First-principles data

Task: estimate the HSE result for Ga₄STe₅ (C2/m) (remark: doubtful: this method may have relaxed the cell to another structure than the given one).
Answer: volume per atom 26.8 A^3/atom

Task: estimate the HSE result for RbTiPO₅ (Pna2₁) (at 2.5 GPa) (remark: doubtful).
Answer: average electron effective mass 2.00 m_0

Task: estimate the MACE-MPA-0 (machine-learned potential) result for Mg₂ScO₄ (I4/mmm) (remark: without LO-TO splitting).
Answer: maximum zone-center phonon frequency (no LO-TO splitting) 680 cm-1

Task: estimate the mBJ result for CdZnSnO₄ (P2/m).
Answer: calculated direct band gap 2.539 eV

Q: What does GAM give for Ni₄InSn₂Sb (I4/mmm)?
A: The DOS near EF (about ±0.2 eV) is 0.638 states/eV per atom.

Task: estimate the BLYP result for HfPdPb (Pnma) (on the lattice of HfCuPb).
Answer: calculated energy band gap 0.00 eV

Task: estimate the HSE result for MgZnHg₂Te₄ (I4̄2m) (+3% biaxial strain in the (001) plane).
Answer: volume per atom 33.9 A^3/atom

Q: What does DFT-LDA give for Al₄SiO₄ (Cmc2₁) (remark: doubtful: it includes the strain energy of another functional's geometry)?
A: The formation energy is -2.33 eV per atom.

Q: What does GGA-PBEsol give for UGa (P-6m2) (remark: doubtful)?
A: The largest local magnetic moment (spin contribution) is 0.384 μB.

Q: What does GGA-PBEsol give for 2H-ZnSe (+1.5% uniaxial strain along [11-20])?
A: The volume per atom is 22.5 A^3/atom.
Measurements on unstrained ZnSe (P63mc) find a volume of 22.39 Å³/atom (diffraction).

Q: What does HSE give for Ga₂Al₄P₅As (P3m1) (-3% biaxial strain in the (0001) plane)?
A: The calculated energy band gap is 1.65 eV.

Task: estimate the r²SCAN result for Ba₂SrFeS₆ (I4/m).
Answer: formation energy -1.34 eV per atom

Q: What does r²SCAN give for Zr₂CuAsP (P3m1) (at 5 GPa)?
A: The DOS near EF (about ±0.2 eV) is 0.469 states/eV per atom.

Task: estimate the HISS result for ErTlS₂ (R3̄m).
Answer: largest local magnetic moment (spin contribution) 2.997 μB

Task: estimate the M08-HX result for AuCl₃ (P2₁/c).
Answer: calculated energy band gap 4.99 eV

Task: estimate the vdW-DF-C09 result for HgSbP (R3m).
Answer: volume per atom 23.9 A^3/atom

Task: estimate the HSE result for Mg5ZnSSe5 (R3).
Answer: volume per atom 25.1 A^3/atom

Q: What does r²SCAN give for FeNbGe₂ (Pmmn) (spins up-down-up-down)?
A: The calculated energy band gap is 0.00 eV.

Task: estimate the HSE06+D3(BJ) result for SiCl₂F₃I (Cmce) (at 0.5 GPa).
Answer: calculated energy band gap 3.48 eV

Task: estimate the HSE result for RuAsSe (P21) (+1% biaxial strain in the (001) plane).
Answer: volume per atom 17.6 A^3/atom

Task: estimate the WC result for Zn₄STe₃ (P3m1).
Answer: calculated direct band gap 0.371 eV

Q: What does SCAN give for SnAs₂O₇ (P6₃/m)?
A: The calculated direct band gap is 3.383 eV.

Q: What does r²SCAN give for Ga₃Al₅N₇P (P3m1) (+0.75% shear strain between [1-100] and [0001])?
A: The DOS near EF (about ±0.4 eV) is 0.056 states/eV per atom, the energy relative to the unstrained structure is 0.182 meV atom⁻¹ and the shear stress component is 0.658 GPa.

Task: estimate the PET-MAD-S 1.6 (machine-learned potential) result for YZr₂Rh₄Zn (R3̄m).
Answer: G_Hill 20.59 GPa, E_VRH 58.98 GPa, c11 202.5 GPa, c12 131.2 GPa, c13 113.1 GPa and c33 190.1 GPa

Q: What does optPBE-vdW give for Zr₂TiCu₃ (P4/mmm)?
A: The DOS near EF (about ±0.2 eV) is 1.309 states/eV per atom, the spin polarization near the Fermi level is 0.10 % and the largest local magnetic moment (spin contribution) is 0.291 μB.

Q: What does PBEsol+DMFT give for Os₄IrCoSi₂ (P4̄m2)?
A: The maximum PM-phase persistent d-shell moment is 0.138 μB, the largest instantaneous d-shell moment m_inst is 1.416 μB and the quasiparticle mass enhancement factor m*/mb is 1.084.

Q: What does rVV10 give for Ag₂IrBr₆ (R3̄) (on the lattice of Ag2IrCl6)?
A: The DOS near EF (about ±0.2 eV) is 0.746 states/eV per atom, the G_Hill is 16.15 GPa, the E_VRH is 45.02 GPa, the c11 is 95.09 GPa, the c12 is 61.66 GPa and the c13 is 60.08 GPa.

Task: estimate the GGA-PBEsol result for BaYMn4P4 (P4/mmm) (at 3 GPa).
Answer: bulk modulus B0 109 GPa

Q: What does MACE-MPA-0 (machine-learned potential) give for Sc₄SiGeTe₂ (P2/m)?
A: The G_Hill is 45.25 GPa, the E_VRH is 111.0 GPa, the Poisson's ratio (Voigt–Reuss–Hill average) is 0.227, the longitudinal acoustic velocity (polycrystalline average) is 5.176 km s⁻¹, the vt (polycrystal) is 3.076 km s⁻¹ and the θD from the mean sound velocity is 355.3 K.

Task: estimate the PBE0 result for Cu2HgSnTe4 (I-42m) (+3% biaxial strain in the (100) plane) (remark: doubtful: the run may have ended in a false, metastable or unconverged electronic or spin state).
Answer: calculated direct band gap 0.197 eV

Q: What does OFR2 give for Ba₂Pd₆GaAs (R3̄m) (remark: doubtful: the average over energy may be far from the value at the Fermi level itself, and can even change the other way)?
A: The DOS near EF (about ±0.2 eV) is 0.325 states/eV per atom.

Q: What does HSE give for LiCdBN2 (I-4m2)?
A: The D_calc is 3.570 g cm⁻³, the average distance from each atom to its closest neighbor is 1.689 angstrom, the unit-cell edge length a is 4.010 angstrom, the unit-cell parameter c is 9.150 angstrom and the average of the 4 shortest interatomic distances from the Cd site is 2.220 angstrom.